Computed values

Al$_{2}$Te$_{3}$ (space group I4$_{1}$md) by r²SCAN -> volume per atom 35.8 Å³/atom
C$_{5}$H$_{5}$BO$_{4}$ (space group P2$_{1}$/c), -1.2% equibiaxial strain in (001) by vdW-DF -> conduction-band effective mass 5.60 mₑ
CrCoH$_{6}$ (space group R$\bar{3}$) by SOGGA11 -> E$_{f}$ 0.34 eV atom⁻¹
HgCd$_{3}$SeS$_{3}$ (space group P1) by Stillinger-Weber (force field) -> shear sound speed (polycrystalline) 2.437 km/s, Debye temperature Θ$_{D}$ from the average sound velocity 273.6 K
ZrPd2Cu (space group I4/mmm) by MS0 -> volume per atom 15.3 Å³/atom
TiZnH$_{6}$ (space group R$\bar{3}$m) by rSCAN (remark: doubtful: it includes the strain energy of another functional's geometry) -> E$_{f}$ 0.27 eV atom⁻¹
TiSOCl$_{6}$ (space group P$\bar{1}$), -3% equibiaxial strain in (001) by r2SCAN+D3(BJ) -> lattice constant a 5.965 Å, b-axis length 7.414 Å, c 10.97 Å, theoretical density 2.424 g/cm3, average nearest-neighbour interatomic distance 2.033 Å, distance from sulfur to the closest atom in its first coordination shell 1.461 Å [measured: TiSOCl6 (P-1): a = 6.179, b = 7.675, c = 10.714 Å (140 K, X-ray diffraction, on the paper's own axes)]
Ta2Cr (space group I4/mmm), +0.5% uniaxial strain along [110] by GGA-PBEsol -> volume per atom 15.5 Å³/atom
BaGe$_{3}$O$_{4}$ (space group P$\bar{6}$2c) by GGA-PBEsol -> wavenumber of the lowest-lying optical phonon at the Brillouin zone centre (negative if imaginary) 64.67 cm⁻¹, ⟨ε$_{∞}$⟩ 5.442, n$_{∞}$ (orientational average) 2.333, extraordinary minus ordinary refractive index 0.015
AgInTe2 (space group I-42d), -0.5% biaxial strain in the (100) plane by r²SCAN -> strain energy 0.221 meV per atom, mean biaxial stress (tension positive) -0.207 GPa
InCuGd (space group P$\bar{6}$2m) by r²SCAN -> average DOS within approximately ±0.2 eV of the Fermi level 0.465 states/eV per atom, spin polarization around the Fermi energy -4.13 %, maximum local spin moment 6.887 μB
ZnMgTe$_{2}$O$_{8}$ (space group P2) by CHGNet 0.3.0 (machine-learned potential) -> wavenumber of the lowest-lying optical phonon at the Brillouin zone centre (negative if imaginary) 90.43 cm⁻¹
UNaK$_{2}$Br$_{6}$ (space group Fm$\bar{3}$m) by GGA-PBEsol -> volume per atom 36.3 Å³/atom
BiSc$_{4}$S$_{3}$ (space group Pmmm) by r²SCAN -> volume per atom 20.2 Å³/atom
Mo5Ru3Ni2 (space group Cm), at 2.5 GPa by r2SCAN+rVV10 -> average DOS within approximately ±0.2 eV of the Fermi level 0.883 states/eV per atom
PdCaPO$_{6}$ (space group P312), -1.2% equibiaxial strain in (0001) by r²SCAN -> strain energy 3.783 meV per atom, mean biaxial stress (tension positive) -4.445 GPa